First-principles data

rigid-ion Morse (force field) run on SiO2 [Ima2] (remark: doubtful) finished: V/N = 19.0 Å³/atom [measured: SiO2 (P3221): volume = 12.55 Å³/atom (diffraction)]
PET-MAD-S 1.6 (machine-learned potential) run on orthorhombic ordered Cd0.375Zn0.625 [Pmm2] finished: V/N = 17.1 Å³/atom
MACE-MPA-0 (machine-learned potential) run on tetragonal Al2LuLaO6 [I-42m], (001) biaxial strain, ε = +2% finished: V/N = 10.9 Å³/atom
PET-OMAD-S (machine-learned potential) run on rhombohedral WLiO2 [R-3m] finished: V/N = 8.9 Å³/atom
GGA-PBE run on trigonal ZrSiC2 [P3m1] finished: V/N = 13.5 Å³/atom
SevenNet-0+D3(BJ) (machine-learned potential) run on CuAu-ordered AlGaAs2 [P-4m2], +3% biaxial strain in the (110) plane finished: V/N = 23.4 Å³/atom
MACE-MPA-0 (machine-learned potential) run on rhombohedral ordered K0.5Li0.5TaO3 [R3] finished: V/N = 12.9 Å³/atom
PET-OMat-S (machine-learned potential) run on orthorhombic Pd3Co5Fe8 [Cmm2], (001) biaxial strain, ε = +1.5% finished: V/N = 12.7 Å³/atom
PET-OMAD-S (machine-learned potential) run on tetragonal ordered Sc0.75In0.125Al0.125N [P-42m] finished: V/N = 13.8 Å³/atom
GGA-PBEsol run on chalcopyrite zinc tin diphosphide, [001] axis strained uniaxially by -1.5% finished: V/N = 22.2 Å³/atom
GGA-PBEsol run on cubic ordered Mg0.75Cd0.25S [P-43m], (111) biaxial strain, ε = -1.5% finished: V/N = 22.7 Å³/atom
GGA-PBE run on orthorhombic SnTiBa2O6 [Pmm2] finished: V/N = 14.1 Å³/atom
GGA-PBEsol run on tetragonal ordered GeHf0.5Ti0.5O3 [P4/mmm] finished: V/N = 12.4 Å³/atom
PBE+D3(BJ) run on trigonal ordered W0.5Mo0.5SSe [P3m1] finished: V/N = 18.5 Å³/atom
GGA-PBEsol run on rhombohedral ordered Sc0.75In0.25N [R-3m] finished: V/N = 11.5 Å³/atom
PET-OMat-S (machine-learned potential) run on cadmium(II) telluride finished: V/N = 36.4 Å³/atom [measured: volume = 34.01 Å³/atom (diffraction)]